Computed values

compound; space group; system; measured; method; volume per atom [A^3/atom]
Cu7Nb; #225; -; -; PBEsol; 12.4
Hf2S4Se2Sn; #156; -; -; r2SCAN+D3(BJ); 23.5
AlCuRu2; #123; -; -; mBEEF; 12.7
CoNiSi2Zr2; #12; +1.5% axial strain in the [100] direction; -; HSE06; 14.7
Br2Cl4IrLi2; #2; -; -; r2SCAN+D3(BJ); 21.4
germanium(II) oxide; #64; -; -; LDA; 13.6
hexagonal lithium antimonide; -; (0001) biaxial strain, ε = +1.2%; unstrained Li3Sb (P63/mmc): volume = 19.88 Å³/atom (diffraction); rSCAN; 20.4
BaCu2InSSe3; #8; -1.5% axial strain in the [010] direction; -; r2SCAN; 24.6